Computed values

Crystal  Space group  System  experiment  Theory  Computed Eg [eV]
Ni4YbAs2 (001)  P4_2/mnm  7.4 Å film  bulk Ni4YbAs2 (P42/mnm): band gap 0 eV (a metal, no gap)  r²SCAN+rVV10  0.0
Ni5Ta (100)  Cmmm  3.6 Å film  -  PBEsol  0.0
HgAg2SiSe2Te2  C2  -  -  HSE06  1.3
Cu2SnS3  Imm2  (010) surface, 17.1 Å film  -  HSE06  0.7
V2ScB6 (10-10)  P6/mmm  13.6 Å film  -  HSEsol  0.0
TiAu4  I4/m  (100) surface, 9.7 Å film  -  PBEsol  0.0
VCo2SiGe  Cmcm  -  -  PBEsol+SOC  0.0
CrAuTe2  R-3m  -  -  PBEsol+SOC  0.0
SnSe5  C2/m  -  -  HSE06+D3  0.9
Fe2ThSi2 (100)  I4/mmm  4.0 Å film  -  PBEsol  0.0
Ag5Pd (010)  Cmmm  12.0 Å film  -  HSE12  0.0
Cu3YMg3  -  (0001)-oriented film, about 9 Å thick (on the ordered crystal's own axes)  -  HSE12s  0.0
Sr2Li2AsP  Pmc2_1  -  -  B3LYP  2.3
PbLaO  P4/nmm  -  -  r²SCAN+rVV10  0.0
PdCoLaP2 (110)  P4/nmm  6.2 Å film  -  r²SCAN  0.0
MgO2  Pa-3  (110) surface, 3.4 Å film  MgO2 (Pa-3): optical gap 4.41 eV (nanostructure, UV-Vis absorption)  HISS  6.1
AlRu2Ta3 (110)  P4/mmm  8.4 Å film  -  PBEsol  0.0
ruthenium diselenide  C2/m  freestanding sheet, 2 layers  bulk RuSe2 (Pa-3): band gap 0.9 eV  r²SCAN+D3(BJ)  0.8
RhHfGe (10-10)  P-62m  17.0 Å film  -  HSE06  0.0
Sn5Sc3  P-62m  -  -  OFR2  0.0
Zr2FeIn  -  (110) film, about 9 Å thick (on the ordered crystal's own axes), with Al for the outermost In  -  HSE06  0.0
rubidium hexafluorobromate(V)  R-3m  (11-20) facet, 7.8 Å film  -  HSE06  5.4
SrPb3O4  Cmmm  -  -  HSE06  0.5
CaLa3Pt2  Pmc21  (110) surface, 8.6 Å film  -  vdW-DF-cx  0.0